Crystal  Symmetry  Case  observed  Functional  Remark  Result
silver aluminum ditelluride  No. 164  -1.5% isotropic strain within the (0001) plane  unstrained AgAlTe2 (I-42d): volume 29.31 Å³/atom (diffraction)  PW91  -  volume 25 Å³/atom
hydrophilite (calcium dichloride)  -  -  band gap 10.5 eV (single crystal, XPS and quantum yield)  HSEsol  -  calculated smallest direct gap 7.004 eV
PtPd2RuSi4  Pm  -  -  SevenNet-l3i5 (machine-learned potential)  -  lowest optical phonon at the zone centre (negative if imaginary) 62.10 cm⁻¹
hcp elemental ruthenium  -  at 2 GPa  Ru (P63/mmc) at ambient pressure: volume 13.55 Å³/atom (diffraction)  WC  -  volume 13 Å³/atom
ScZnAlO4  R3m  -  -  PBE  -  calculated band gap 3.3 eV
ScGa3Al2N6  No. 156  at 2 GPa  -  PBE  -  change in volume -1.141 %
InPd2BiSb2  R3m  -  -  PET-OMat-S (machine-learned potential)  -  bulk modulus 78 GPa
W2TeO9  P4/mmm  +2% biaxial strain in the (001) plane  -  rev-vdW-DF2  -  density of states within about 0.4 eV of the Fermi level 0.161 states/eV per atom
CoCrCl6  -  sheet  -  PBEsol  -  electron affinity 5.3 eV
ScGaAlN3  No. 107  -  -  MACE-MPA-0 (machine-learned potential)  without LO-TO splitting  top optical phonon 620 cm-1
GeBi2Te4  -  2D form, +1% in-plane uniaxial strain perpendicular to the shortest lattice vector  -  SCAN  doubtful  ionization energy 4.8 eV
cubic lanthanum cobaltate  No. 221  -  LaCoO3 (R-3c): band gap 0.3 eV  LDA  doubtful: the result may owe much to the strain of another method's geometry  calculated band gap 0.0 eV
La8N4Te3Se3  Pm  -  -  revPBE  -  hole mass (harmonic mean over directions) 0.837 m_e
HfZrO4  P21/m  -  -  PBEsol  -  volume 11 Å³/atom
ordered Sn0.75Ge0.25Te  No. 160  uniaxial strain ∥ [11-20]: -3.6%  -  PBEsol  -  energy relative to the unstrained cell 6.430 meV/atom; uniaxial stress, positive in tension -1.813 GPa
ordered Si0.5Ge0.5O2  No. 109  uniaxial strain ∥ [001]: +2%, transverse dimensions constant  -  HSE06@PBE  -  calculated band gap 4.6 eV
delafossite PdCoO2  No. 166  uniaxial strain ∥ [11-20]: -1.5%  -  PBEsol  -  mean Fermi velocity 4.844 10⁵ m/s; energy relative to the unstrained cell 2.070 meV/atom; uniaxial stress, positive in tension -4.179 GPa
Li2PdIn  No. 216  uniaxial strain ∥ [111]: +1%  -  PET-OMat-S (machine-learned potential)  -  energy relative to the unstrained cell 0.449 meV/atom; uniaxial stress, positive in tension 0.841 GPa
TiV4C3  No. 194  at 5 GPa  -  GFN1-xTB (tight binding)  -  volume 10 Å³/atom
Pb2SnNb3O9  No. 164  -  -  PBEsol  -  density of states within about 0.4 eV of the Fermi level 0.357 states/eV per atom
Ge5C3  No. 156  at 8 GPa  -  LDA  -  calculated band gap 0.0 eV
AgAuSn2  No. 164  in the unit cell of AgCuSn2  -  PW91  -  density of states within about 0.2 eV of the Fermi level 0.337 states/eV per atom; mean Fermi velocity 10.85 10⁵ m/s
ordered Sn0.5Ge0.5  No. 194  -  -  LDA  -  density of states at the Fermi level 0.533 states/eV per atom; energy relative to the zinc blende structure 128.4 meV/atom
VSiC2  No. 160  -  -  PET-MAD-S 1.6 (machine-learned potential)  -  shear modulus (Hill average) 102.2 GPa; Young's modulus (Hill average) 265.6 GPa; elastic constant C11 384.3 GPa; elastic constant C12 112.8 GPa; elastic constant C13 155.4 GPa; elastic constant C33 366.3 GPa
HfSiN2O  No. 4  -  -  PBE  -  hole mass (harmonic mean over directions) 2.852 m_e; shear modulus (Hill average) 42.79 GPa; Young's modulus (Hill average) 111.4 GPa; Poisson's ratio (Hill average) 0.302; longitudinal speed of sound in a polycrystal 5.362 km/s
TiTaC2  No. 59  applied [001]–[100] shear of +1.5%  -  r²SCAN+rVV10  -  calculated band gap 0.0 eV
InGaAlN3  No. 36  (010) plane strained biaxially by +1.5%, remaining dimensions unchanged  -  PBEsol  -  mean distance to the nearest neighbour 1.953 Å; shortest distance from In to its first shell of neighbours 2.129 Å; longest distance from In to its first shell of neighbours 2.182 Å
ScGaO3  No. 8  -2.4% isotropic strain within the (010) plane  -  PBE  -  volume 11 Å³/atom
zirconium(III) nitride  No. 225  in the unit cell of NbN  unstrained ZrN (fcc, Fm-3m): Young's modulus 510 GPa; unstrained ZrN (rock salt, Fm-3m): shear modulus 153 GPa (average shear modulus), C11 471 GPa, C12 88 GPa, C44 138 GPa  PBEsol  -  density of states within about 0.2 eV of the Fermi level 0.285 states/eV per atom; shear modulus (Hill average) 210.9 GPa; Young's modulus (Hill average) 544.7 GPa; elastic constant C11 974.8 GPa; elastic constant C12 165.9 GPa; elastic constant C44 132.0 GPa
C15 ZrW2  -  -  volume 18.36 Å³/atom (diffraction)  PET-MAD-S 1.6 (machine-learned potential)  -  volume 19 Å³/atom
KLaTi2O6  No. 225  -  -  PBE  -  volume 12 Å³/atom
GeSi7  I-42m  -  -  PET-MAD-S 1.6 (machine-learned potential)  -  bulk modulus 85 GPa